Computed values

With r2SCAN, we obtain for rutile magnesium fluoride ((110) in-plane biaxial strain of +2%) an average volume per atom of 11 Å^3/atom. As measured, unstrained MgF2 (P42/mnm) has a volume of 10.73 Å³/atom (diffraction).
Calculations on Au2GeMnSe4 in I-42m, no. 121 with LDA (remark: doubtful: it includes the strain energy of another functional's geometry) yield a formation enthalpy of 0.0 eV/atom.
Calculations on CrIn2O8Te in Cmmm, no. 65 with HSE06 yield a net magnetization of 0.2 μ_B/atom.
With PBEsol+SOC, we obtain for CeAg2In in P42/mmc a net magnetization of 0.3 μ_B/atom.
Calculations on Fe3Pb in P4mm, no. 99 with r2SCAN (remark: not the ground state) yield a calculated band gap of 0.0 eV.
Calculations on Al2Pd3Sn3 in R-3m, no. 166 (using the Pd3In2Sn3 cell parameters) with PBEsol yield a mean nearest-neighbour distance of 2.861 Å and a mean Al-site bond distance (CN = 6) of 2.861 Å.
With HSE06+D3, we obtain for GaBN2 in P-6m2 a calculated lowest direct band-gap energy E_dir of 3.076 eV.
Calculations on IrRhV3 in Cmmm, no. 65 with r2SCAN yield a formation enthalpy of -0.3 eV/atom.
Calculations on CuF2LiPb2S2 in P-4m2, no. 115 with PBE0-1/3 yield a calculated band gap of 3.2 eV.
With r²SCAN+SOC, we obtain for Ba5La2Sn8Sr in I4/mmm, no. 139 a DOS near EF (about ±0.4 eV) of 0.547 states/eV per atom.
With r2SCAN, we obtain for Ba2CoZnN in P4/mmm a bulk modulus K of 57 GPa.
Calculations on SiTaTi in P4/nmm, no. 129 with mBEEF yield a formation enthalpy of -0.5 eV/atom.
With PBEsol, we obtain for Ag3C6CdKN6 in P312, no. 149 (remark: doubtful: it relaxed to a cell whose proportions differ from the given one's by over 8%) a calculated band gap of 2.2 eV.
Calculations on C8Si7Sn in R3m, no. 160 ((0001) in-plane biaxial strain of +2%) with r2SCAN yield a (0001) out-of-plane strain of -0.394 %.
With HSE06, we obtain for CsF6LaPb in P3, no. 143 (P3 ordered phase, 60% dissimilar pairs) an average volume per atom of 17 Å^3/atom.
With rev-vdW-DF2, we obtain for nitrogen in P6_3/mmc, no. 194 (at a pressure of 0.5 GPa) an optical transition energy (median) of 10.87 eV.
Calculations on BaZn2O3 in Immm (on the lattice of SrZn2O3) with SevenNet-0 (machine-learned potential) yield a Voigt–Reuss–Hill shear modulus of 57.60 GPa, a Hill Young's modulus EH of 154.4 GPa, a Poisson's ratio νH in the Hill approximation of 0.340, a longitudinal acoustic velocity (polycrystalline average) of 5.888 km/s, an isotropic aggregate VS of 2.898 km/s and a Debye temperature from elastic constants of 414.6 K.
Calculations on TiTa3B4 in Pmm2 (+1.2% uniaxial strain along [001]) with r2SCAN yield an a-axis length of 3.120 Å, a b of 3.263 Å, a lattice constant c of 8.767 Å, a crystallographic density Dx of 11.80 g/cm³, a mean nearest-neighbour distance of 2.123 Å and a minimum first-shell coordination distance d_min of Ta of 2.386 Å.
Calculations on AlPb2TaO6 in Fm-3m with r2SCAN yield a formation enthalpy of -2.4 eV/atom.
Calculations on BrI5Rh2 in Cm, no. 8 with rev-vdW-DF2 (remark: without LO-TO splitting) yield an ω_max(Γ) of 215 cm^-1.
Calculations on Al3SSe2 in C2/m, no. 12 (C2/m-type ordering) with HSE06 yield a DOS near EF (about ±0.4 eV) of 0.336 states/eV per atom.
With LDA (VWN), we obtain for Co7Cu in Fm-3m a DOS near EF (about ±0.2 eV) of 1.167 states/eV per atom, a spin polarisation of the electronic states near the Fermi level of -71.62 % and a highest spin moment of any atom of 1.581 μ_B.
With GLLB-SC, we obtain for fluorite calcium fluoride (under biaxial strain of +3% in the (110) plane, other dimensions fixed) an electron effective mass m* of 0.62 m_e.
With r²SCAN+D3(BJ), we obtain for Pt2Te3 in R-3m an a-axis length of 4.011 Å, a lattice constant c of 51.23 Å, a crystallographic density Dx of 10.79 g/cm³ and a mean nearest-neighbour distance of 2.657 Å. In the lab, it shows a = 4.003, c = 50.89 Å (rhombohedral, hexagonal axes).
Calculations on CrO6RbTe in P312, no. 149 with PBEsol+DMFT yield a largest paramagnetic-state d-shell local moment at long times of 1.017 μ_B, an instantaneous d-shell moment (maximum over sites) of 1.849 μ_B and an effective mass enhancement of 3.077.
With PBEsol, we obtain for CdPu3 in P4mm, no. 99 (remark: doubtful) a formation enthalpy of -0.2 eV/atom.
Calculations on O7Sb2Zn2 in C2/m, no. 12 (+1.2% [001] uniaxial strain) with AK13 yield an electron effective mass m* of 0.38 m_e.
With HSE06, we obtain for Au2Hg2Y2Zn in P1, no. 1 (remark: doubtful: a label or description may not fit the structure that was computed) a DOS near EF (about ±0.4 eV) of 0.396 states/eV per atom.
Calculations on H5IrSr2 in I4mm, no. 107 with MACE-MPA-0 (machine-learned potential) yield a minimum optical phonon frequency ω_min at the Γ point (imaginary modes negative) of 100.1 cm^-1.
Calculations on zirconium disilicide in Cmcm, no. 63 (at a pressure of 5 GPa) with rSCAN yield a DOS near EF (about ±0.2 eV) of 0.209 states/eV per atom.
With HSE06, we obtain for FeOSe in P2_1/c, no. 14 ((100) in-plane biaxial strain of +2.4%) (remark: doubtful: the k-points may have missed a band edge, or a crossing of bands) a calculated lowest direct band-gap energy E_dir of 3.066 eV.
Calculations on Au5Ge6Pd3Sn2Sr4 in Fmm2, no. 42 with r2SCAN yield an average volume per atom of 22 Å^3/atom.